When FeCo3Ni (space group P21/m) is calculated with DFT-HSE06, the magnetic moment is 1.9 μB/atom.

In experiments on SiO2 (P3221), the optical gap is 8.5 eV (the onset of absorption, not the exciton's peak, at 80 K, by optical absorption, on a single crystal). We ran GW (G0W0 from r2SCAN) on coesite (SiO2) (space group C2/c) (+1.6% biaxial strain in the (010) plane) and found that its calculated energy gap is 8.8 eV.

When Mg4ZnCdO6 (space group C2) is calculated with DFT-r2SCAN, the calculated minimum direct band gap is 2.968 eV.

When VRhCoIr (space group Pmmm) (+1.6% biaxial strain in the (001) plane) is calculated with DFT-r2SCAN, the mean atomic volume is 13 Å³/atom.

When Ge3SiC4 (space group P-6m2) (+2% uniaxial strain along [11-20], other dimensions held) is calculated with rev-vdW-DF2, the electron effective mass m* is 0.36 m_e.

When Sr2CoPd3Al4 (space group P-4m2) (on the lattice of Sr2CoPd3Ga4) is calculated with PBEsol+SOC, the magnetic moment is 0.0 μB/atom.

When NbPt5Cu2 (space group I4/mmm) is calculated with MS-PBEl (remark: doubtful: it includes the strain energy of another functional's geometry), the E_form is -0.5 eV per atom.

We ran DFT-r2SCAN on BaGeV2O8 (space group P-3m1) (remark: doubtful) and found that its directionally averaged hole effective mass (harmonic mean) is 1.975 m_e.

We ran DFT-r2SCAN on Ir7Pt (space group Fmm2) and found that its electronic DOS in a window of about ±0.2 eV centered on the Fermi energy is 1.240 states/eV per atom.

We ran DFT-r2SCAN on Ca2ZnO3 (space group Immm) and found that its bulk elastic modulus is 132 GPa.

We ran DFT-PBEsol on Pb2FeBiO6 (space group Fm-3m) (on the lattice of Ba2FeBiO6) and found that its magnetic moment is 0.3 μB/atom.

We ran DFT (LDA) on Ta4N5 (space group I4/m) (-3% biaxial strain in the (100) plane) and found that its electronic DOS in a window of about ±0.2 eV centered on the Fermi energy is 0.184 states/eV per atom.